Calculations on Cr$_3$Fe$_2$PdO$_8$ in C2/m, no. 12 with PBE+U yield a lattice parameter along the a axis of 10.39 Å, a b-axis lattice constant of 6.154 Å, a length of lattice vector c of 6.221 Å and a conventional-cell β of 126.6 degrees.

With PBEsol, we obtain for Li3PS4 in I-42m (at 5 GPa) a min. optical phonon freq. at Γ (imag. as negative) of 75.10 cm⁻¹.

Calculations on a sheet of PbSe with HSE06+D3(BJ) (remark: doubtful) yield an electron affinity χ of 4.36 eV.

With PBEsol, we obtain for Mg$_6$CoNi$_2$ in P2, no. 3 ((001) plane strained biaxially by +2%, remaining dimensions unchanged) a magnetization M of 0.10 μB per atom.

With PBEsol, we obtain for Ru$_3$Pt in Pmm2, no. 25 an atomic volume of 13.7 Å^3/atom.

With r2SCAN, we obtain for InGa$_3$Al$_2$N$_6$ in Pm, no. 6 (+2% [010] uniaxial strain) a conduction-band effective mass of 0.20 m_0.

With WC, we obtain for ordered BiIn$_{0.5}$Ga$_{0.5}$O$_3$ in P-6m2, no. 187 (at 6 GPa) a direction-averaged hole mass m$_h$ (harmonic mean) of 1.287 m_0.

With PET-OMAD-S (machine-learned potential), we obtain for NbW in Cmmm, no. 65 an atomic volume of 16.5 Å^3/atom.

With PBEsol, we obtain for InGaSb2 in Cm (P1 order) (remark: doubtful) a VRH shear modulus G of 23.31 GPa, a Young's modulus (Voigt–Reuss–Hill average) of 59.92 GPa, a Poisson's ratio (Voigt–Reuss–Hill average) of 0.285, an empirically predicted hardness H$_V$ of 3.520 GPa, a speed of sound (longitudinal, polycrystalline) of 3.710 km s⁻¹ and a S-wave velocity of the polycrystalline material of 2.033 km s⁻¹.

Calculations on ordered Ga$_{0.4}$Al$_{0.6}$Sb$_{0.4}$As$_{0.6}$ in Cm, no. 8 with MACE-MPA-0+D3(BJ) (machine-learned potential) yield an atomic volume of 24.9 Å^3/atom.

With PBEsol, we obtain for an atomically thin sheet of MoReS$_4$ a near-Fermi-level density of states (DOS, window half-width ≈ 0.2 eV) of 0.501 states/eV per atom.

Calculations on Al3InN4 in Pm-3m with LDA yield a theoretical minimum vertical band gap of 3.347 eV.

With PBE+D3, we obtain for InGaTe2 in P63mc (remark: doubtful: it includes the strain energy of another functional's geometry) a ΔE$_f$ of -0.32 eV atom⁻¹.

Measurements on Mo3Ga (Pm-3n) find a = 4.943 Å (β-W type). With r2SCAN, we obtain for A15 Mo$_3$Ga a lattice parameter along the a axis of 4.942 Å, a ρ$_{calc}$ of 9.836 g/cc, a mean nearest-neighbour (NN) spacing of 2.544 Å, a shortest bond length from Mo to its first coordination sphere of 2.471 Å and a distance from molybdenum to the furthest atom in its first coordination sphere of 3.027 Å.

As measured, BaPd2As2 (I4/mmm) has a = 4.486, c = 10.315 Å (high-temperature form, ThCr2Si2 type). With r2SCAN, we obtain for ThCr2Si2-type BaPd$_2$As$_2$ in I4/mmm, no. 139 a lattice parameter along the a axis of 4.492 Å, a length of lattice vector c of 10.60 Å, a ρ$_{calc}$ of 7.762 g/cc and a mean nearest-neighbour (NN) spacing of 2.752 Å.

Calculations on indium metaphosphate in Cc, no. 9 with r2SCAN yield a conduction-band effective mass of 0.59 m_0.

With HSE06@PBE, we obtain for Al2PAs in R3m (-1.5% biaxial strain in the (0001) plane) a theoretical minimum vertical band gap of 2.936 eV.

With PBE, we obtain for In2GaAlO6 in Cm (+3% biaxial strain in the (001) plane) a distance from oxygen to the furthest atom in its first coordination sphere of 2.264 Å and an out-of-plane strain normal to (001) of -1.986 %.

With LDA, we obtain for BiS2 in P63/mmc (remark: doubtful: it includes the strain energy of another functional's geometry) a ΔE$_f$ of -0.05 eV atom⁻¹.

With PBE, we obtain for FeCo2NiB2 in Cm (+1% biaxial strain in the (001) plane) (remark: doubtful) a magnetization M of 0.76 μB per atom.

Calculations on ErCuAs$_2$ in P4/nmm, no. 129 with PBE (remark: not the ground state; doubtful) yield a spin polarisation near the Fermi level of -78.58 %.

Calculations on wurtzite cadmium selenide in P6$_3$mc, no. 186 (under biaxial strain of -0.8% in the (0001) plane) with PET-MAD-S 1.6 (machine-learned potential) yield an E$_{strained}$ − E$_{unstrained}$ of 0.907 meV per atom and a mean biaxial stress (tension positive) of -0.632 GPa.

Calculations on WNbS$_2$Se$_2$ in P3m1, no. 156 (under biaxial strain of +1.6% in the (0001) plane) with PBE+D3(BJ) yield a near-Fermi-level density of states (DOS, window half-width ≈ 0.2 eV) of 0.482 states/eV per atom.

With PBE, we obtain for AlBP2 in R3m a min. optical phonon freq. at Γ (imag. as negative) of 137.7 cm⁻¹.

Calculations on Ta$_3$Ti$_2$C$_5$ in C2/m, no. 12 (-1.5% [010] uniaxial strain) with r2SCAN yield an atomic volume of 10.7 Å^3/atom.

Measurements on AuSn4 (Aea2) find a formation enthalpy of -39.5 kJ/mol (solution calorimetry). Calculations on AuSn$_4$ in Ccce, no. 68 with TPSS (remark: doubtful: it includes the strain energy of another functional's geometry) yield a ΔE$_f$ of -0.11 eV atom⁻¹.

Calculations on LiBiO3 in R-3 with r2SCAN yield an atomic volume of 12.4 Å^3/atom.

With PBE, we obtain for VW$_4$ in Fmmm, no. 69 a theoretical E$_g$ of 0.00 eV.

Calculations on FeCoB in Ima2, no. 46 with PBEsol yield a distance from iron to the furthest atom in its first coordination sphere of 2.650 Å.

With PBE, we obtain for V$_4$Ni$_2$C in Fd-3m, no. 227 a magnetization M of 0.00 μB per atom.

With LDA, we obtain for LiAg$_3$H$_4$F$_8$ in R-3m, no. 166 (at 3 GPa) (remark: doubtful) a direction-averaged hole mass m$_h$ (harmonic mean) of 8.156 m_0.

Calculations on SrAl$_2$HfO$_6$ in P-3m1, no. 164 with rSCAN yield a conduction-band effective mass of 1.44 m_0.